{"compound": "RbAlSe₂", "space_group": "#166", "method": "LC-ωPBE", "computed band gap [eV]": 7.45}
{"compound": "FrRbAg₂TeSe", "space_group": "#12", "method": "SG4", "remark": "doubtful: the gap is so narrow that the bands may be inverted", "hole mass (harmonic mean over directions) [m_e]": 0.075}
{"compound": "NbSi₄C₂Ge₃", "space_group": "#44", "method": "hybrid DFT (HSE06)", "lowest optical phonon at the zone centre (negative if imaginary) [cm⁻¹]": 89.44}
{"compound": "L12 HfPt₃", "method": "hybrid DFT (HSE06)", "formation energy [eV/atom]": -1.26, "experiment": "HfPt3 (P63/mmc): formation enthalpy -513 kJ/mol (298 K)"}
{"compound": "InTe", "space_group": "Fm-3m", "system": "-2% uniaxial strain along [111]", "method": "MS2", "volume [Å³/atom]": 29.0, "experiment": "unstrained InTe (Fm-3m): volume 29.22 Å³/atom (diffraction)"}
{"compound": "HfZrCS", "space_group": "#160", "method": "vdW-DF-cx", "density of states within about 0.2 eV of the Fermi level [states/eV per atom]": 0.098}
{"compound": "VPt", "space_group": "P4/mmm", "system": "+2% uniaxial strain along [001], other dimensions held", "method": "DFT (r2SCAN)", "density of states within about 0.2 eV of the Fermi level [states/eV per atom]": 0.644, "mean Fermi velocity [10⁵ m/s]": 4.858, "energy relative to the unstrained cell [meV/atom]": 7.760, "uniaxial stress, positive in tension [GPa]": 8.657}
{"compound": "SnO2", "space_group": "Pbca", "method": "rigid-ion Morse (force field)", "remark": "doubtful: this method may have relaxed the cell to another structure than the given one; without LO-TO splitting", "highest zone-center phonon [cm-1]": 819, "experiment": "SnO2 (P42/mnm): highest zone-centre phonon 781 cm⁻¹ (Raman)"}
{"compound": "SrCu₂O₂", "space_group": "#141", "method": "DFT (PBEsol)", "static dielectric constant": 14.8}
{"compound": "ordered ScP₀.₂₅As₀.₇₅", "space_group": "#65", "system": "-1.5% uniaxial strain along [010]", "method": "AM05", "density of states within about 0.2 eV of the Fermi level [states/eV per atom]": 0.138}
{"compound": "Mg5S2SeTe2", "space_group": "R3m", "method": "DFT (r2SCAN)", "volume [Å³/atom]": 27.5}
{"compound": "CdInPS", "space_group": "#160", "method": "DFT (LDA)", "volume [Å³/atom]": 24.6}
{"compound": "Na2InI3", "space_group": "Immm", "method": "DFT (PBEsol)", "computed smallest direct gap [eV]": 2.183}
{"compound": "Ta₃W₅N₈", "space_group": "#12", "method": "DFT (PBEsol)", "volume [Å³/atom]": 10.2}
{"compound": "SrCaAgAs", "space_group": "#216", "method": "DFT (PBEsol)", "bulk modulus [GPa]": 46}
{"compound": "ScTi₃", "space_group": "#63", "method": "r2SCAN+SOC", "volume [Å³/atom]": 18.8}
{"compound": "BiSF", "space_group": "#62", "method": "PET-MAD-S 1.6+D3(BJ) (machine-learned potential)", "formation energy [eV/atom]": -1.49}
{"compound": "Ti3IrRh2", "space_group": "P4/mmm", "method": "vdW-DF-cx", "remark": "doubtful: it includes the strain energy of another functional's geometry", "formation energy [eV/atom]": -0.81}
{"compound": "VTlF₃", "space_group": "#221", "method": "hybrid DFT (HSE06)", "magnetic moment [μB/atom]": 0.00}
{"compound": "omega-Zr", "space_group": "P6/mmm", "method": "DFT (PBEsol)", "density of states within about 0.2 eV of the Fermi level [states/eV per atom]": 0.990, "mean Fermi velocity [10⁵ m/s]": 3.323, "Drude plasma energy (mean over directions) [eV]": 4.195, "Drude plasma energy (in the basal plane) [eV]": 4.176, "Drude plasma energy (along c) [eV]": 4.233, "resistivity times mean free path, ρλ (mean over directions) [10⁻¹⁶ Ω m²]": 12.29}
{"compound": "MgWRh₂", "space_group": "#123", "system": "+4.5% biaxial strain in the (100) plane", "method": "DFT (PBEsol)", "remark": "without LO-TO splitting", "highest zone-center phonon [cm-1]": 228}
{"compound": "Cu₂TiAs₂", "space_group": "#164", "method": "PBEsol+DMFT", "largest lasting moment of a d shell in the paramagnet [μB]": 0.132, "largest instantaneous moment of a d shell [μB]": 1.595, "mass enhancement of the quasiparticles": 1.181}
{"compound": "Ga₂Al₂N₃As", "space_group": "#8", "method": "RPA@r2SCAN", "formation energy [eV/atom]": -0.58}
{"compound": "ordered Ga₀.₂Al₀.₈N", "space_group": "#160", "method": "hybrid DFT (HSE06)", "computed smallest direct gap [eV]": 4.552}
{"compound": "CrB-type nickel monoboride", "system": "+4.5% shear strain between [100] and [010]", "method": "DFT (PBEsol)", "remark": "without LO-TO splitting", "highest zone-center phonon [cm-1]": 788}
{"compound": "ordered InAs₀.₂₅Sb₀.₇₅", "space_group": "#160", "method": "TPSS", "remark": "doubtful: it includes the strain energy of another functional's geometry", "formation energy [eV/atom]": -0.09}
{"compound": "β-tungsten(VI) oxide", "space_group": "#60", "system": "-1% uniaxial strain along [100]", "method": "CHGNet 0.3.0 (machine-learned potential)", "remark": "without LO-TO splitting", "highest zone-center phonon [cm-1]": 1045}
{"compound": "GaAl3As2PSb", "space_group": "Pm", "method": "DFT (PBEsol)", "longitudinal speed of sound in a polycrystal [km/s]": 5.452, "transverse speed of sound in a polycrystal [km/s]": 3.084, "elastic Debye temperature [K]": 355.6}
{"compound": "ordered MgAs₀.₅P₃.₅", "space_group": "#1", "method": "GW (G0W0 from PBE)", "computed band gap [eV]": 0.82}
{"compound": "ordered Hf₀.₅Zr₀.₅S₂", "space_group": "#12", "system": "-4.5% uniaxial strain along [010], other dimensions held", "method": "rev-vdW-DF2", "computed smallest direct gap [eV]": 0.435}
{"compound": "LiScSTe", "space_group": "P3m1", "method": "MACE-MPA-0 (machine-learned potential)", "elastic constant C44 [GPa]": 11.90, "Poisson's ratio (Hill average)": 0.320}
{"compound": "MgCdHg₄Te₆", "space_group": "#156", "method": "WC", "computed band gap [eV]": 0.00}